First-principles data

crystal; space group; case; method; remark; result; experimental value
Ti6Ni16Ge7 (titanium nickel germanide); Fm-3m; +3.6% biaxial strain in the (110) plane, other dimensions held; GGA-PBEsol; -; "density of states within about 0.4 eV of the Fermi level 0.773 states/eV per atom; energy relative to the unstrained cell 40.58 meV/atom; mean in-plane stress, positive in tension 13.30 GPa"; -
Heusler MnCo2Si; -; on the lattice of MnCo2Ge; GGA-PBE; -; "density of states within about 0.2 eV of the Fermi level 0.328 states/eV per atom; mean Fermi velocity 4.956 10⁵ m/s; spin polarisation near the Fermi level 99.15 %; largest spin moment on one atom 3.055 μB; Drude plasma energy (mean over directions) 4.422 eV; resistivity times mean free path, ρλ (mean over directions) 13.42 10⁻¹⁶ Ω m²"; unstrained MnCo2Si (L21, Fm-3m): ordered moment = 3.6 μB (for Mn)
Y3InAlN5 (yttrium indium aluminum nitride); Cm; on the lattice of Sc3InAlN5; mBJ; -; calculated smallest direct gap 1.890 eV; -
TiSi5N8; I-4; at 9 GPa; GFN1-xTB (tight binding); -; volume 10.0 Å³/atom; -
In4Al2P5Sb; Cm; -; optB88-vdW; -; calculated smallest direct gap 0.169 eV; -
ferroelectric orthorhombic HfO2; -; -; r²SCAN; -; volume 11.0 Å³/atom; HfO2 (P21/c): volume = 11.53 Å³/atom (diffraction)
ordered PbS0.5Te0.5; Pmm2; -3% biaxial strain in the (100) plane; r²SCAN; -; volume 30.8 Å³/atom; -
LaYGa2O6; R32; -; GGA-PBEsol; -; calculated band gap 3.84 eV; -
CaPt2Al9; P6/mmm; -1% biaxial strain in the (0001) plane; GGA-PBE; -; "lattice constant a 8.130 Å; lattice constant c 3.970 Å; density 4.919 g/cm³; mean distance to the nearest neighbour 2.623 Å; shortest distance from Ca to its first shell of neighbours 3.468 Å; longest distance from Ca to its first shell of neighbours 3.468 Å"; -
CsLiH4SO5; Cm; +3% biaxial strain in the (001) plane, other dimensions held; HSE06@PBE; -; calculated band gap 5.34 eV; -
ordered Cd0.5Hg0.5BrI; P-4m2; -; GLLB-SC; -; mean electron mass 0.32 m_e; -
In4P2AsSb; P-4m2; -0.75% biaxial strain in the (001) plane; GFN1-xTB (tight binding); without LO-TO splitting; top optical phonon 338 cm-1; -
hexagonal La2O3; P-3m1; -; GGA-PBEsol; -; "lattice constant a 3.905 Å; lattice constant c 6.036 Å; density 6.788 g/cm³; mean distance to the nearest neighbour 2.418 Å"; a = 3.94 Å (hP5), density = 6.51 g/cm³ (hexagonal, X-ray)
alpha-SnO; -; -; DFT-LDA; -; volume 16.4 Å³/atom; volume = 17.46 Å³/atom (diffraction)
ZrSi5C3Ge3; Pm; -; WC; -; density of states within about 0.4 eV of the Fermi level 0.310 states/eV per atom; -
Ga3PAs2; I-4m2; -; r2SCAN+rVV10; -; calculated band gap 1.42 eV; -
AlFeO3; R3c; -; r²SCAN; not the ground state; "density 4.691 g/cm³; mean distance to the nearest neighbour 1.889 Å; lattice constant a 4.928 Å; lattice constant c 13.21 Å; mean distance from the Al site to its 6 nearest neighbours 1.917 Å"; -
ordered GaP0.5As0.25Sb0.25; Pmm2; -1% biaxial strain in the (100) plane; r2SCAN0; -; calculated band gap 2.13 eV; -
BiSbSeTe2; -; sheet, -1.5% uniaxial strain along a shortest lattice vector; GGA-PBEsol; -; "energy relative to the unstrained cell 1.375 meV/atom; uniaxial stress, positive in tension -0.956 N/m"; -
SrPbTi2O6; I4mm; on the lattice of BaSrTi2O6; PBEsol0; -; calculated band gap 4.17 eV; Pb0.5Sr0.5TiO3 (alloy): optical gap = 3.55 eV (film)
ordered Ba0.5Sr0.5TiS3; P-6m2; -; DFT-LDA; doubtful: it includes the strain energy of another functional's geometry; energy of formation -1.76 eV/atom; -
Pt; -; -; GGA-PBE; -; bulk modulus 249 GPa; bulk modulus = 277 GPa (298 K)
CrSi2 (chromium silicide); P6422; +2.4% uniaxial strain along [0001]; GGA-PBE; -; lowest optical phonon at the zone centre (negative if imaginary) 201.4 cm⁻¹; -
HfZrTiN3 (hafnium zirconium titanium nitride); P3m1; -; PET-OMat-S (machine-learned potential); -; "elastic constant C44 167.5 GPa; Poisson's ratio (Hill average) 0.254; longitudinal speed of sound in a polycrystal 6.991 km/s; transverse speed of sound in a polycrystal 4.015 km/s; elastic Debye temperature 593.8 K"; -
Ga6SbPS4; C2/m; -; GGA-PBE; -; "density 4.972 g/cm³; mean distance to the nearest neighbour 2.548 Å; lattice constant a 12.78 Å; lattice constant b 3.709 Å; lattice constant c 10.78 Å; β of the conventional cell 113.9 °"; -
Ni2V2N; P4/mmm; -; GGA-PBEsol; -; volume 10.7 Å³/atom; -
vacancy-ordered double perovskite Rb2WCl6; Fm-3m; -2% biaxial strain in the (111) plane; revPBE; -; density of states within about 0.2 eV of the Fermi level 1.421 states/eV per atom; -
LuAuSSe; I41md; -; GGA-PBE; -; calculated band gap 0.00 eV; -
alpha-cristobalite-like CO2; P41212; -; GGA-PBEsol; -; energy relative to the C2 structure 12.76 meV/atom; -
TaW3S8; Pmm2; -2% biaxial strain in the (010) plane; GFN1-xTB (tight binding); -; "density of states within about 0.4 eV of the Fermi level 0.358 states/eV per atom; energy relative to the unstrained cell 9.978 meV/atom; mean in-plane stress, positive in tension -4.953 GPa"; -
In6AlP4As3; R3m; +1% uniaxial strain along [0001], other dimensions held; GGA-PBEsol; -; "mean distance to the nearest neighbour 2.540 Å; shortest distance from Al to its first shell of neighbours 2.373 Å; longest distance from Al to its first shell of neighbours 2.501 Å"; -
NbPb2C2Sn; Imm2; at 3 GPa; r²SCAN; -; volume 19.8 Å³/atom; -